- BeCO3 [Pma2]: DFT-r2SCAN theoretical VBM–CBM gap 6.6 eV
- ThYNaS4 [I212121], no spin: DFT-r2SCAN theoretical VBM–CBM gap 2.6 eV
- rock-salt lanthanum monoarsenide [Fm-3m]: DFT-HSE06 theoretical VBM–CBM gap 0.0 eV
- In3Cs2Br9 [R3m]: r2SCAN+rVV10 theoretical VBM–CBM gap 2.5 eV
- MgCsH3 [R-3m]: DFT-r2SCAN theoretical VBM–CBM gap 3.3 eV
- CaCsI2Cl [P4/mmm]: r2SCAN+rVV10 theoretical VBM–CBM gap 4.3 eV
- Bi2Sn2Te5 [P-3m1]: DFT-HSE06 theoretical VBM–CBM gap 0.8 eV
- Ni10Na3O20 [Pmma]: r2SCAN+rVV10 theoretical VBM–CBM gap 0.5 eV
- DyAsS [Pnma]: DFT-r2SCAN (remark: 4f levels left out) theoretical VBM–CBM gap 0.0 eV
- silver aluminium diselenide (AgAlSe2) [P3m1]: DFT-HSE06 theoretical VBM–CBM gap 1.9 eV [experiment: AgAlSe2 (I-42d): band gap 2.55 eV]
- Y(CO3)(OH)·H2O [P21]: DD-r2SCANH with spin-orbit coupling theoretical VBM–CBM gap 9.4 eV
- iodosyl sulfate (SI2O6) [C2/c]: DFT-HSE06 theoretical VBM–CBM gap 3.1 eV
- PtPrSi [I41md]: DFT-PBE (remark: 4f levels left out) theoretical VBM–CBM gap 0.0 eV
- Nb5Zr3Mg [I4mm]: DFT-r2SCAN theoretical VBM–CBM gap 0.0 eV
- ordered Rb1.5K0.5NaP [P-3m1]: DFT-HSE06 theoretical VBM–CBM gap 0.9 eV
- VKRb2Cl5 [P4/mmm]: DFT-PBEsol theoretical VBM–CBM gap 0.9 eV
- (C2H6O)(Cl2) [P21/m]: r2SCAN+D4 theoretical VBM–CBM gap 2.9 eV
- Os3V2Si [P-3m1]: DFT-r2SCAN theoretical VBM–CBM gap 0.0 eV
- CdAsO2Cl [P1]: HSE06+D3 theoretical VBM–CBM gap 4.6 eV
- plumboselite (Pb3O5Se) [Cmc21]: DD-RSH-CAM with spin-orbit coupling theoretical VBM–CBM gap 4.0 eV
- cotunnite (PbCl2) [Pnma]: HSEsol theoretical VBM–CBM gap 4.7 eV [experiment: band gap 4.88 eV (orthorhombic, 298 K)]
- sodium carbodiimide (Na2CN2) [C2/m]: DFT-HSE06 theoretical VBM–CBM gap 4.5 eV
- InAu2BSe4 [C2/c]: r2SCAN+rVV10 theoretical VBM–CBM gap 0.8 eV
- Zn2CuCa2P3 [P63/mmc]: DFT-HSE06 theoretical VBM–CBM gap 0.9 eV
- Pb3Rb2O7 [P31m]: r2SCAN+rVV10 theoretical VBM–CBM gap 0.9 eV
- SnMn3Rb2As4 [C222]: DFT-HSE06 theoretical VBM–CBM gap 0.7 eV
- ordered ZrBr1.5Cl1.5 [Pmmn]: DFT-HSE06 theoretical VBM–CBM gap 1.0 eV
- Hg2SiO6C [Pmc21]: DFT-HSE06 theoretical VBM–CBM gap 3.5 eV
- VReCl6 [P-31m]: DFT-HSE06 theoretical VBM–CBM gap 1.3 eV
- Ag2GeBr6 [R-3]: DFT-HSE06 theoretical VBM–CBM gap 1.6 eV
- TiNaRbO3 [C2/c]: DFT-HSE06 theoretical VBM–CBM gap 5.3 eV
- MnOF2 [C2/c]: r2SCAN+U theoretical VBM–CBM gap 0.0 eV